DFT results

At the DFT-PBEsol level, Zn_i[0] in tetragonal Zn4Ba4N in I4/mmm (periodic cell with 36 atoms) shows an electronic density of states near the Fermi level (within about 0.4 eV) of 0.660 states/eV per atom. According to DFT (LDA), the (100) surface of TaFeSi in Pnma (12.2 Å film) (remark: doubtful: it includes the strain energy of another functional's geometry) has a surface energy γ of 3.89 J/m². At the rVV10 level, V_P[0] in trigonal silicon phosphide in P-3m1 (supercell size: 36 atoms, chemical potential limit: P-rich) (remark: doubtful) shows an E_f of 2.78 eV. Experimentally, CoS2 (Pa-3) has a volume of 14.16 Å³/atom (295 K, diffraction). According to DFT-PBEsol, cattierite (cobalt disulfide) has a V/N of 13.1 Å3/atom. According to DFT-r2SCAN, a (11-20)-oriented surface of trigonal AlZnAu2Mg in P3m1 (t_film = 6.7 Å) has a surface energy γ of 0.97 J/m². At the DFT-r2SCAN level, a (110)-oriented surface of tetragonal Al5Ni2Rh2Ir in P4/mmm (t_film = 4.2 Å) shows a surface energy γ of 2.00 J/m². According to PET-OMat-S+D3(BJ) (machine-learned potential), a neutral In vacancy (site 2 of 2) in In4Ga2P3As3 in P-4m2 (24-atom cell, from the pure elements) has an E_f of 3.01 eV. At the DFT-HSE06 level, a neutral Nb vacancy (next to 8 Nb) in Nb3Mo in P4/mmm (32-atom cell, Mo-rich) (remark: doubtful: it includes the strain energy of another functional's geometry) shows an E_f of 2.62 eV. At the DFT-PBEsol level, Y substituting for Ba (next to 5 Ba and 4 Ga) in Ba4AuGa in P4/mmm (1 in 16) shows an energy of substitution of 0.16 eV. According to DFT-r2SCAN, the (110) surface of IrNiCu2 in P4mm (3.7 Å film) has an electronic density of states near the Fermi level (within about 0.2 eV) of 0.761 states/eV per atom, a spin polarisation in the vicinity of the Fermi level of -33.98 % and a largest atomic spin magnetic moment of 0.992 μ_B. According to HSE12s, a (010)-oriented surface of monoclinic Zr8N2O in C2/m (t_film = 7.6 Å) has a calculated VBM–CBM gap of 0.00 eV. At the DFT-HSE06 level, Cu_Pb (next to 5 S and 1 Se) in triclinic SnPb7S6Se2 in P-1 (on 1 of 14 sublattice sites) (remark: doubtful: it includes the strain energy of another functional's geometry) shows an energy of substitution of 1.28 eV. According to DFT (LDA), V_I[0] (site 2 of 2) in tetragonal NbCs2ClI5 in I4mm (periodic cell with 36 atoms) has an electronic density of states near the Fermi level (within about 0.4 eV) of 0.809 states/eV per atom. At the SOGGA level, Au_Cu (site 2 of 2) in tetragonal InCu3 in I4/mmm (on 1 of 24 sublattice sites) shows an electronic density of states near the Fermi level (within about 0.4 eV) of 0.281 states/eV per atom. According to DFT-PBEsol, Mo_V in orthorhombic VSc3O7 in C222_1 (on 1 of 4 sublattice sites) has a M_tot per cell of 1 μ_B and a largest atomic spin magnetic moment of 0.279 μ_B. At the WC level, a (100)-oriented surface of tetragonal RuCs4O4 in I4/m (t_film = 17.0 Å) (remark: not the ground state) shows a largest atomic spin magnetic moment of 1.265 μ_B. At the DFT (LDA) level, V_Ga[0] (site 5 of 6) in triclinic Ga2PSb in P1 (pure-element reservoirs, 24-atom supercell) (remark: doubtful: it includes the strain energy of another functional's geometry) shows an E_f of 2.64 eV. At the HSE03 level, P_C in tetragonal AlZrSc2C in P4/mmm (on 1 of 6 sublattice sites) shows an electronic density of states near the Fermi level (within about 0.4 eV) of 0.366 states/eV per atom. According to DD-r²SCANH, rhombohedral SnCu2Cl6 in R3 has a calculated energy gap between occupied and unoccupied states of 2.837 eV. As measured, undoped ZnSe (F-43m) has a band gap of 2.7 eV (bulk). According to r²SCAN+D3(BJ), Cd_Zn (site 3 of 6) in monoclinic zinc selenide in Cm (on 1 of 18 sublattice sites) has a calculated maximum gap around the Fermi energy of 1.858 eV and a calculated energy gap between occupied and unoccupied states of 1.858 eV. At the r²SCAN-L level, tetragonal Cu4Ni2Ca in I4/mmm shows an electronic density of states near the Fermi level (within about 0.4 eV) of 0.652 states/eV per atom. According to HSE06+D3, a 2D form of dehydroxylated pyrophyllite (Al2Si4O11) in P-1 (1 ML) has a cleavage energy of 0.18 J/m². According to r²SCAN+SOC, BaRhPt2Ga4 in R-3m has an electronic density of states near the Fermi level (within about 0.2 eV) of 0.457 states/eV per atom. At the DFT (LDA) level, LiLuTe2 in P-3m1 shows a CBM effective mass of 0.44 m_e.